Simulation summary

Crystal & Symmetry & Case & measured & Theory & Remark & Result \\
\hline
BiTaSe$_4$ & I4$_1$/amd & - & - & PET-MAD-S 1.6 (machine-learned potential) & - & formation energy from the elements -0.45 eV/atom \\
γ-Si3N4 & Fd-3m & - & - & revPBE+D3(BJ) & doubtful: it includes the strain energy of another functional's geometry & relative total energy (P31c phase taken as zero) 30.59 meV per atom \\
cubic perovskite RbZnF3 & Pm-3m & +1.5% biaxial strain in the (111) plane, other dimensions held & - & SevenNet-l3i5 (machine-learned potential) & - & ΔE vs. the undeformed cell 3.215 meV per atom; average in-plane stress (tensile positive) 2.264 GPa \\
CoPt$_2$NiSi$_4$ & Pm & - & - & MACE-MPA-0 (machine-learned potential) & - & volume 13.6 Å3/atom \\
Al$_3$As$_2$Sb & Cm & +3% biaxial strain in the (001) plane & - & GW (G0W0 from PBE) & - & calculated lowest direct band-gap energy E$_{dir}$ 1.808 eV \\
CdZnO$_2$ & P3m1 & -1.5% biaxial strain in the (0001) plane & - & GGA-PBE & - & volume 14.2 Å3/atom \\
AlBN$_2$ & Amm2 & - & - & HSE06@PBE & - & calculated lowest direct band-gap energy E$_{dir}$ 4.464 eV \\
PbSn$_3$O$_4$ & Cm & - & - & rev-vdW-DF2 & - & a 5.120 Å; length of lattice vector b 4.714 Å; length of lattice vector c 12.05 Å; crystallographic density D$_x$ 7.163 g/cm³; avg. NN distance r$_{NN}$ 2.169 Å; conventional unit-cell parameter β 91.33 ° \\
barium calcium tungstate (Ba$_2$CaWO$_6$) & I4/m & -1.2% biaxial strain in the (110) plane & - & GGA-PBEsol & - & ΔE vs. the undeformed cell 3.910 meV per atom; average in-plane stress (tensile positive) -3.389 GPa \\
HgRuP$_2$ & R3m & - & - & LAK & - & D(E) averaged from about 0.2 eV below to about 0.2 eV above E$_F$ 0.777 states/eV per atom; mean Fermi speed 3.755 10⁵ m/s \\
CdZnS$_2$ & R3m & -0.8% uniaxial strain along [0001] & - & r²SCAN & - & hole effective mass (harmonic mean over directions) 0.402 m_0; ΔE vs. the undeformed cell 0.518 meV per atom; uniaxial stress (tension positive) -0.818 GPa \\
MgS & F-43m & - & - & MACE-MPA-0 (machine-learned potential) & - & G$_{VRH}$ 19.51 GPa; VRH Young's modulus 52.49 GPa; E − E$_{rocksalt}$ 9.98 meV per atom; Poisson's ratio (Voigt–Reuss–Hill average) 0.345; longitudinal sound velocity v$_l$ (polycrystalline) 6.402 km/s; isotropic aggregate V$_S$ 3.112 km/s \\
HfSiC$_2$ & P$\bar{4}$m2 & - & - & GGA-PBE & - & C$_{44}$ 25.54 GPa \\
BaSrZrTiO$_6$ & Pmmm & -0.8% uniaxial strain along [010] & - & GGA-PBE & - & m$_e$* 0.62 m_0 \\
Tb$_2$BiO$_2$ & I4/mmm & -3% biaxial strain in the (100) plane & unstrained Tb2BiO2 (I4/mmm): c = 13.32 Å (powder) & GGA-PBE & - & length of lattice vector c 13.24 Å; crystallographic density D$_x$ 9.172 g/cm³; avg. NN distance r$_{NN}$ 2.487 Å; shortest O–neighbor distance in the first coordination shell 2.226 Å; distance from O to its farthest first-shell neighbor 2.273 Å; strain perpendicular to the (100) plane 2.334 % \\
Hf$_2$ZrTiO$_8$ & P$\bar{4}$2m & +2.4% biaxial strain in the (001) plane & - & MACE-MPA-0 (machine-learned potential) & - & volume 11.4 Å3/atom \\